DFT results

According to DFT-r2SCAN, Ta₆AlGa (space group Pm3̄) has a density of 14.22 g/cm³, a mean distance to the nearest neighbour of 2.655 Å, a lattice constant a of 5.169 Å and a mean distance from the Ga site to its 12 nearest neighbours of 2.891 Å.
At the DFT-r2SCAN level, SrCuIn (space group C2/m) shows a density of 5.758 g/cm³, a mean distance to the nearest neighbour of 2.817 Å, a lattice constant b of 4.382 Å, a lattice constant c of 7.544 Å, a β of the conventional cell of 125.8 ° and a mean distance from the Cu site to its 4 nearest neighbours of 2.692 Å.
According to DFT-HSE06, CaCu₂S₂ (space group P3̄m1) has a density of 4.396 g/cm³, a mean distance to the nearest neighbour of 2.484 Å, a lattice constant a of 3.934 Å, a lattice constant c of 6.520 Å and a mean distance from the Ca site to its 6 nearest neighbours of 2.817 Å. When it is measured, a = 3.94, c = 6.523 Å (single crystal, single-crystal X-ray diffraction).
According to DFT-r2SCAN, TiPdAuIn (space group F4̄3m) has a density of 11.27 g/cm³, a mean distance to the nearest neighbour of 2.815 Å, a lattice constant a of 6.501 Å and a mean distance from the Au site to its 8 nearest neighbours of 2.815 Å.
According to DFT-r2SCAN, LiSbF₆ (space group Fm3̄m) has a density of 3.392 g/cm³, a mean distance to the nearest neighbour of 1.905 Å, a lattice constant a of 7.804 Å and a mean distance from the Sb site to its 6 nearest neighbours of 1.890 Å.
At the DFT-r2SCAN level, La4SnP (space group P4/mmm) shows a density of 5.905 g/cm³, a mean distance to the nearest neighbour of 3.129 Å, a lattice constant a of 5.172 Å, a lattice constant c of 7.416 Å and a mean distance from the La site to its 10 nearest neighbours of 3.478 Å.
At the DFT-r2SCAN level, In2Al3P3Sb2 (space group R3m) shows a density of 4.145 g/cm³, a mean distance to the nearest neighbour of 2.492 Å, a lattice constant a of 4.174 Å, a lattice constant c of 51.55 Å and a mean distance from the In site to its 4 nearest neighbours of 2.649 Å.
According to DFT-r2SCAN, PbTe₂ (space group I4/mcm) has a density of 7.570 g/cm³, a mean distance to the nearest neighbour of 2.990 Å, a lattice constant a of 7.051 Å, a lattice constant c of 8.162 Å and a mean distance from the Te site to its first shell of neighbours of 2.783 Å.
According to DFT-r2SCAN, Fe₄ZrSi₃ (space group P4/mmm) has a density of 7.201 g/cm³, a mean distance to the nearest neighbour of 2.430 Å, a lattice constant a of 4.001 Å, a lattice constant c of 5.747 Å and a mean distance from the Zr site to its 8 nearest neighbours of 2.534 Å.
At the DFT-r2SCAN level, WO₂ (space group Fm3̄m) (-1% biaxial strain in the (001) plane) shows a density of 12.16 g/cm³, a mean distance to the nearest neighbour of 2.124 Å, a shortest distance from W to its first shell of neighbours of 2.124 Å, a longest distance from W to its first shell of neighbours of 2.124 Å and a strain normal to the (001) plane of 2.030 %. Measurements on unstrained WO2 (δ, P21/c) find a density of 10.82 g/cm³ (theoretical (X-ray) density).
According to DFT-r2SCAN, Sr₂Si₃Al (space group P6̄m2) has a density of 3.315 g/cm³, a mean distance to the nearest neighbour of 2.722 Å, a lattice constant a of 4.204 Å, a lattice constant c of 9.379 Å and a mean distance from the Si site to its 3 nearest neighbours of 2.427 Å.
At the DFT-HSE06 level, Sb₂S₃ (space group P2₁/m) shows a density of 4.268 g/cm³, a mean distance to the nearest neighbour of 2.516 Å, a lattice constant a of 6.325 Å, a lattice constant b of 3.851 Å, a lattice constant c of 10.98 Å and a β of the conventional cell of 98.83 °. Experimentally, Sb2S3 (stibnite, Pnma) has a density of 4.63 g/cm³ (specific gravity of mineral).
According to DFT-HSE06, LiH2N (space group Cm) has a density of 1.164 g/cm³, a mean distance to the nearest neighbour of 1.270 Å, a lattice constant a of 5.332 Å, a lattice constant b of 3.717 Å, a lattice constant c of 3.422 Å and a β of the conventional cell of 105.0 °. As measured, LiH2N (tetragonal, I-4) has a density of 1.178 g/cm³.
According to DFT-r2SCAN, Sc₂TiN₃ (space group P3̄m1) has a density of 4.681 g/cm³, a mean distance to the nearest neighbour of 2.181 Å, a lattice constant a of 3.103 Å, a lattice constant c of 7.648 Å and a mean distance from the Ti site to its 6 nearest neighbours of 2.149 Å.
At the DFT-PBEsol level, DyCoSi (space group P4/nmm) shows a density of 8.291 g/cm³, a mean distance to the nearest neighbour of 2.498 Å, a lattice constant a of 3.877 Å, a lattice constant c of 6.651 Å and a mean distance from the Dy site to its 9 nearest neighbours of 2.938 Å.
At the DFT-r2SCAN level, MgGa2SnAs4 (space group I-42m) shows a density of 4.812 g/cm³, a mean distance to the nearest neighbour of 2.509 Å, a lattice constant a of 5.842 Å, a lattice constant c of 11.77 Å and a mean distance from the Mg site to its 4 nearest neighbours of 2.576 Å.